DFT results

With PBEsol, we obtain for Lu3Y2GaN6 in P-6m2 (lattice parameters set to Sc3Y2GaN6 values) (remark: without LO-TO splitting) a top zone-centre optical mode of 814 cm^-1. Calculations on Pt2SSe2Te in P3m1 with r2SCAN+rVV10 (remark: without LO-TO splitting) yield a top zone-centre optical mode of 308 cm^-1. Calculations on V2Sn in I4/mmm with PBEsol (remark: without LO-TO splitting) yield a top zone-centre optical mode of 276 cm^-1. With PET-OMAD-S (machine-learned potential), we obtain for ZrZn2Ga in I4/mmm (remark: without LO-TO splitting) a top zone-centre optical mode of 229 cm^-1. Calculations on VFeCoGa in F-43m (+1.6% (001) biaxial strain) with N12 (remark: without LO-TO splitting) yield a top zone-centre optical mode of 254 cm^-1. With HSE06, we obtain for CaMg2Cd2 in I4/mmm (remark: without LO-TO splitting) a top zone-centre optical mode of 237 cm^-1. Calculations on In2AlN2As in P3m1 (on the lattice of In2AlN2P) with r2SCAN (remark: without LO-TO splitting) yield a top zone-centre optical mode of 755 cm^-1. Calculations on ZrRuNiSi2 in I-4m2 with HSE06 (remark: without LO-TO splitting) yield a top zone-centre optical mode of 523 cm^-1. With r2SCAN+D4, we obtain for CaLuNO in Pmma (remark: without LO-TO splitting) a top zone-centre optical mode of 561 cm^-1. With PET-OMAD-S (machine-learned potential), we obtain for Cd3Cu in P4/mmm (remark: without LO-TO splitting) a top zone-centre optical mode of 164 cm^-1. With PBEsol, we obtain for Rb2YScS4 in P-3m1 (remark: without LO-TO splitting) a top zone-centre optical mode of 334 cm^-1. Calculations on Ti4MoWAl6 in C2/m (+1.6% uniaxial deformation along [010]) with HSE06 (remark: without LO-TO splitting) yield a top zone-centre optical mode of 359 cm^-1. Calculations on Cd3ZnSTe3 in R3m (+3% (11-20) biaxial strain) with PBEsol (remark: without LO-TO splitting) yield a top zone-centre optical mode of 252 cm^-1. When unstrained C (diamond, Fd-3m) is measured, the highest zone-centre phonon is 1332 cm⁻¹ (single crystal, T2g, Raman). With GFN1-xTB (tight binding), we obtain for rhombohedral graphite (C) in R-3m (+1.12% shear strain between [1-100] and [11-20]) (remark: without LO-TO splitting) a top zone-centre optical mode of 1508 cm^-1. With r2SCAN, we obtain for HZnOF in Pnma (remark: without LO-TO splitting) a top zone-centre optical mode of 3689 cm^-1. With PBEsol, we obtain for TaMo5 in P2/m (+2% uniaxial deformation along [100]) (remark: doubtful: it relaxed to a cell whose proportions differ from the given one's by over 8%; without LO-TO splitting) a top zone-centre optical mode of 270 cm^-1. Calculations on Li2HgGeS2Se2 in C2 with r2SCAN (remark: without LO-TO splitting) yield a top zone-centre optical mode of 386 cm^-1. With PBEsol, we obtain for InAgZn in P-6m2 (remark: without LO-TO splitting) a top zone-centre optical mode of 173 cm^-1. With MACE-MPA-0 (machine-learned potential), we obtain for Hf4ZnO2S in P-6m2 (remark: without LO-TO splitting) a top zone-centre optical mode of 317 cm^-1. With PET-MAD-S 1.6 (machine-learned potential), we obtain for TaNi5 in F-43m (-1.2% uniaxial strain along [111]) (remark: without LO-TO splitting) a top zone-centre optical mode of 461 cm^-1. With r2SCAN, we obtain for Ra2AsI in R-3m (-1% uniaxial strain along [11-20]) (remark: without LO-TO splitting) a top zone-centre optical mode of 131 cm^-1. Calculations on BaPtZn2Ga in I4mm with PET-OMat-S (machine-learned potential) (remark: without LO-TO splitting) yield a top zone-centre optical mode of 154 cm^-1. With SevenNet-l3i5 (machine-learned potential), we obtain for CdIn4Sb4Se in R3m (remark: without LO-TO splitting) a top zone-centre optical mode of 194 cm^-1. Calculations on Cs2YbCl4 in I4/mmm (1.5 GPa) with SevenNet-0 (machine-learned potential) (remark: without LO-TO splitting) yield a top zone-centre optical mode of 248 cm^-1. Calculations on Ru2Ag in P-6m2 with r2SCAN (remark: without LO-TO splitting) yield a top zone-centre optical mode of 286 cm^-1. Calculations on MnHgSe2 in R-3m with MACE-MPA-0 (machine-learned potential) (remark: without LO-TO splitting) yield a top zone-centre optical mode of 266 cm^-1. With MACE-MPA-0 (machine-learned potential), we obtain for CuGaAl in P4/nmm (remark: without LO-TO splitting) a top zone-centre optical mode of 273 cm^-1. Calculations on Al3PSb2 in Pmm2 with r2SCAN (remark: without LO-TO splitting) yield a top zone-centre optical mode of 407 cm^-1. Calculations on KNa2ZnH5 in Immm with PBEsol (remark: without LO-TO splitting) yield a top zone-centre optical mode of 1268 cm^-1. With r2SCAN, we obtain for dipalladium silicide (Pd2Si) in P-62m (remark: without LO-TO splitting) a top zone-centre optical mode of 357 cm^-1. Calculations on FeB-type hafnium monosilicide (+0.5% (100) biaxial strain) with MACE-MPA-0 (machine-learned potential) (remark: without LO-TO splitting) yield a top zone-centre optical mode of 348 cm^-1. Experimentally, unstrained BaBiO3 (monoclinic distorted perovskite, C2/m) has a highest zone-centre phonon of 570 cm⁻¹ (Raman scattering). Calculations on monoclinic barium bismuth oxide in C2/m (+2% biaxial strain in (001), no Poisson relaxation) with PBEsol (remark: without LO-TO splitting) yield a top zone-centre optical mode of 438 cm^-1.